compound; space group; case; theory; remark; result; measured
InGa3S4; P3m1; tellurium dopant on a sulfur site (Te_S) (site 2 of 4), 1 in every 16 substituted; HSE06; -; "theoretical largest energy gap near the Fermi level 2.085 eV; theoretical HOMO-LUMO gap 2.085 eV"; -
α-LiH2N; -; neutral hydrogen interstitial (H_i), simulation box of 64 atoms; BLYP; -; "theoretical largest energy gap near the Fermi level 3.154 eV; theoretical HOMO-LUMO gap 0.000 eV"; -
SiGe; Pm; Al substituting for Si (site 4 of 4), 1 in 16; optB88-vdW; -; "theoretical largest energy gap near the Fermi level 0.266 eV; theoretical HOMO-LUMO gap 0.000 eV"; Si0.5Ge0.5 (alloy, amorphous): optical gap 1.43 eV (film, hydrogenated a-Si,Ge:H, about 50 at.% Ge, magnetron sputtered, Tauc plot)
In6PAs5; P3m1; Sb substituting for As (site 2 of 5), 1 in 20; PBEsol0; -; "theoretical largest energy gap near the Fermi level 0.919 eV; theoretical HOMO-LUMO gap 0.919 eV"; -
SbNbO4; Pna2_1; tin dopant on an antimony site (Sn_Sb), doped with 12.5% tin; HSE06@PBE; -; "theoretical largest energy gap near the Fermi level 1.796 eV; theoretical HOMO-LUMO gap 1.164 eV; net spin magnetic moment per cell 1 μB; maximum local spin moment 0.256 μB"; undoped SbNbO4 (Pna21): band gap 3.1 eV (powder, diffuse reflectance)
copper antimony disulfide (CuSbS2); Pnma; -; HSE06; -; "theoretical largest energy gap near the Fermi level 1.489 eV; theoretical HOMO-LUMO gap 1.489 eV"; band gap 1.5 eV (approximate)
YSc2InN4; Pmm2; at a (001) biaxial strain of +2%, indices referred to the ordered structure's axes; AM05; -; "theoretical largest energy gap near the Fermi level 0.614 eV; theoretical HOMO-LUMO gap 0.614 eV"; -
Al3P2As; P1; selenium dopant on an arsenic site (Se_As) (site 1 of 2), 1 in every 4 substituted; r²SCANh; -; "theoretical largest energy gap near the Fermi level 1.898 eV; theoretical HOMO-LUMO gap 0.000 eV"; -
silver plumbite (Ag2PbO2); C2/c; zinc dopant on a silver site (Zn_Ag) (6-fold site), doped with 25% zinc; PBEsol; -; "theoretical largest energy gap near the Fermi level 1.296 eV; theoretical HOMO-LUMO gap 0.000 eV"; -
ilmenite-type lithium metaarsenate; -; -; LDA; -; "theoretical largest energy gap near the Fermi level 3.692 eV; theoretical HOMO-LUMO gap 3.692 eV"; -
B2PN; P-4m2; neutral phosphorus antisite on the nitrogen site (P_N), simulation box of 32 atoms; GFN1-xTB (tight binding); -; "theoretical largest energy gap near the Fermi level 2.483 eV; theoretical HOMO-LUMO gap 2.483 eV"; -
monoclinic zirconia; -; -; HSE06; -; "theoretical largest energy gap near the Fermi level 5.224 eV; theoretical HOMO-LUMO gap 5.224 eV"; band gap 5.5 eV
GeSi3O8; Cmmm; neutral silicon vacancy (V_Si) (site 1 of 2), simulation box of 24 atoms; mBJ; -; "theoretical largest energy gap near the Fermi level 3.471 eV; theoretical HOMO-LUMO gap 0.000 eV"; -
Al2GaN3; P3m1; magnesium dopant on an aluminum site (Mg_Al) (site 1 of 4), 1 in every 16 substituted; HSE06; -; "theoretical largest energy gap near the Fermi level 3.976 eV; theoretical HOMO-LUMO gap 0.000 eV; net spin magnetic moment per cell 1 μB; maximum local spin moment 0.204 μB"; Al2GaN3 (alloy, P63mc): band gap 4.87 eV (film, optical transmittance and reflectance)
HfZr3O8; Amm2; neutral oxygen vacancy (V_O) (site 6 of 6), simulation box of 24 atoms; HSE06@PBE; -; "theoretical largest energy gap near the Fermi level 3.712 eV; theoretical HOMO-LUMO gap 2.157 eV"; -
In3Ga2P3As2; Cm; neutral gallium vacancy (V_Ga) (next to 3 As and 1 P), simulation box of 30 atoms; HSE06; -; "theoretical largest energy gap near the Fermi level 0.287 eV; theoretical HOMO-LUMO gap 0.000 eV"; -
Si5Ge3; P-43m; antimony dopant on a silicon site (Sb_Si) (next to 3 Ge and 1 Si), doped with 5% antimony; LDA; -; "theoretical largest energy gap near the Fermi level 0.521 eV; theoretical HOMO-LUMO gap 0.000 eV"; -
K2NaInP2; C2/c; Mg substituting for In, 1 in 4; HSE06; -; "theoretical largest energy gap near the Fermi level 1.595 eV; theoretical HOMO-LUMO gap 0.000 eV; net spin magnetic moment per cell 1 μB; maximum local spin moment 0.079 μB"; -
In5P4Sb; Cm; -; r²SCAN0; -; "theoretical largest energy gap near the Fermi level 0.420 eV; theoretical HOMO-LUMO gap 0.420 eV"; -
Sn3SiO8; R-3; neutral oxygen vacancy (V_O) (next to 3 Sn), simulation box of 24 atoms; PBE0@PBE; -; "theoretical largest energy gap near the Fermi level 2.430 eV; theoretical HOMO-LUMO gap 2.430 eV"; -
Sc4AlN5; R-3m; neutral lithium at an interstitial site (Li_i), simulation box of 40 atoms; PBE; -; "theoretical largest energy gap near the Fermi level 0.243 eV; theoretical HOMO-LUMO gap 0.000 eV"; -
Zn2TeSe; P-4m2; -; HSE06@PBE; -; "theoretical largest energy gap near the Fermi level 1.876 eV; theoretical HOMO-LUMO gap 1.876 eV"; ZnSe0.5Te0.5 (alloy, F-43m): band gap 2.12 eV
Mg2SiO4; Fd-3m; neutral Si vacancy, 56-atom cell; PBE; -; "theoretical largest energy gap near the Fermi level 4.442 eV; theoretical HOMO-LUMO gap 0.000 eV"; undoped Mg2SiO4 (forsterite, Pnma): optical gap 7.5 eV (single crystal, onset of absorption, possibly excitonic, band gap may be higher, optical transmission)
MgCdSn2O6; R3; -; HSEsol; -; "theoretical largest energy gap near the Fermi level 3.359 eV; theoretical HOMO-LUMO gap 3.359 eV"; -
AuLaO2; P6_3/mmc; -; PBE+D3(BJ); -; "theoretical largest energy gap near the Fermi level 2.546 eV; theoretical HOMO-LUMO gap 2.546 eV"; -
Li2TaNbO6; R3; -; r2SCAN; -; "theoretical largest energy gap near the Fermi level 3.975 eV; theoretical HOMO-LUMO gap 3.975 eV"; -
K2AgBi; Cmcm; neutral Bi vacancy, 32-atom cell; PBE; doubtful: the moment doesn't fit the electron count, so bands are partly filled on this k-mesh; "theoretical largest energy gap near the Fermi level 0.587 eV; theoretical HOMO-LUMO gap 0.000 eV"; -
wurtzite zinc sulfide; P6_3mc; -; PBE0; -; "theoretical largest energy gap near the Fermi level 4.145 eV; theoretical HOMO-LUMO gap 4.145 eV"; band gap 3.91 eV (2H, 2 K, gap at Gamma)
Zn6S2Se3Te; Pm; neutral zinc vacancy (V_Zn) (site 1 of 6), simulation box of 24 atoms; r2SCAN; -; "theoretical largest energy gap near the Fermi level 1.639 eV; theoretical HOMO-LUMO gap 0.000 eV"; -
Ga5PAs4; Cm; silicon dopant on an arsenic site (Si_As) (site 1 of 2), 1 in every 12 substituted; PBEsol; -; "theoretical largest energy gap near the Fermi level 0.619 eV; theoretical HOMO-LUMO gap 0.000 eV"; GaP0.2As0.8 (alloy, F-43m): band gap 1.67 eV (polycrystal, 1e+17 carriers per cm³, 300 K, direct, electroreflectance)
In2Ga2Se3Te; P3m1; neutral indium vacancy (V_In) (next to 1 Ga and 3 Te), simulation box of 32 atoms; PBE+rVV10L; -; "theoretical largest energy gap near the Fermi level 0.263 eV; theoretical HOMO-LUMO gap 0.000 eV"; -
moissanite-6H (silicon carbide); -; neutral oxygen at an interstitial site (O_i), simulation box of 48 atoms; PBEsol; -; "theoretical largest energy gap near the Fermi level 1.436 eV; theoretical HOMO-LUMO gap 1.436 eV"; undoped SiC (6H, P63mc): band gap 3.02 eV